Calculated properties

Within GW (G0W0@r2SCAN), a Cd-for-Sc substitution in rhombohedral ScBi₂InO₆ (R3) (doped with 25% cadmium) is found to have a theoretical widest gap near the Fermi level of 2.500 eV and a theoretical gap between filled and empty levels of 1.296 eV. An As-for-Ge substitution in tetragonal Zr₃GeO₈ (I-42m) (1/4 substitution) was studied in GGA-PBEsol, where its theoretical widest gap near the Fermi level equals 2.320 eV and its theoretical gap between filled and empty levels equals 0.024 eV. Within HSE06, a C-for-N substitution (site 4 of 6) in monoclinic AlB₂N₃ (Pm) (1/36 substitution) is found to have a theoretical widest gap near the Fermi level of 2.526 eV, a theoretical gap between filled and empty levels of 1.662 eV, a net spin moment of the cell of 1 μB and a largest spin moment on one atom of 0.388 μB. A P-for-N substitution in rhombohedral ThCdNAs (R-3m) (1/8 substitution) was studied in r2SCAN+D4, where its theoretical widest gap near the Fermi level equals 0.843 eV and its theoretical gap between filled and empty levels equals 0.843 eV. A Si-for-S substitution (site 2 of 3) in orthorhombic silver thiophosphate (Pmn2₁) (1/16 substitution) was studied in DD-r2SCANH (remark: doubtful), where its theoretical widest gap near the Fermi level equals 0.900 eV. Experiment gives undoped Ag3PS4 (Pmn21) a band gap of 2.43 eV (powder, diffuse reflectance). A N-for-O substitution (2-fold site) in rhombohedral CaGa₂As₂O₇ (R32) (1/21 substitution) was studied in r2SCANh, where its theoretical widest gap near the Fermi level equals 2.353 eV, its theoretical gap between filled and empty levels equals 2.353 eV, its net spin moment of the cell equals 1 μB and its largest spin moment on one atom equals 0.694 μB. A N-for-O substitution (site 1 of 8) in rhombohedral Mg₃ZnO₄ (R3m) (doped with 12.5% nitrogen) was studied in MS-PBEl, where its theoretical widest gap near the Fermi level equals 2.350 eV and its theoretical gap between filled and empty levels equals 0.000 eV. triclinic BiSb₅Se₆Te₃ (P1) was studied in HSE06+D3(BJ), where its theoretical widest gap near the Fermi level equals 0.828 eV and its theoretical gap between filled and empty levels equals 0.828 eV. argutite (germanium dioxide) was studied in r2SCANh, where its theoretical widest gap near the Fermi level equals 3.558 eV and its theoretical gap between filled and empty levels equals 3.558 eV. Experiment gives it a band gap of 4.68 eV (rutile). Within DD-r2SCANH+SOC, a neutral missing O atom (site 6 of 8) in monoclinic HfSn₂GeO₈ (Cm) (36-atom simulation cell) is found to have a theoretical widest gap near the Fermi level of 3.446 eV and a theoretical gap between filled and empty levels of 3.446 eV. Within HSE06, MgZn6O7 (R3) is found to have a theoretical widest gap near the Fermi level of 2.767 eV and a theoretical gap between filled and empty levels of 2.767 eV. Within HSE06, a Cu-for-In substitution in spinel cadmium indate (Fd-3m) (1/8 substitution) is found to have a theoretical widest gap near the Fermi level of 2.221 eV, a theoretical gap between filled and empty levels of 2.221 eV, a net spin moment of the cell of 2 μB and a largest spin moment on one atom of 1.077 μB. Within HSE06, a F-for-O substitution (site 1 of 2) in rhombohedral Ba₃MoO₆ (R-3) (1/24 substitution) is found to have a theoretical widest gap near the Fermi level of 2.452 eV, a theoretical gap between filled and empty levels of 1.365 eV, a net spin moment of the cell of 1 μB and a largest spin moment on one atom of 0.513 μB. A neutral missing Sr atom in monoclinic BaSr₂ZnF₈ (P2/m) (36-atom simulation cell) was studied in MS0, where its theoretical widest gap near the Fermi level equals 5.877 eV and its theoretical gap between filled and empty levels equals 0.000 eV. MoSeTe (P63mc) was studied in evGW@r2SCAN, where its theoretical widest gap near the Fermi level equals 1.110 eV and its theoretical gap between filled and empty levels equals 1.110 eV. As substituting for N (2-fold site) in CaN6 (Fddd) (1 in 36) was studied in evGW0@r2SCAN, where its theoretical widest gap near the Fermi level equals 5.223 eV and its theoretical gap between filled and empty levels equals 5.223 eV.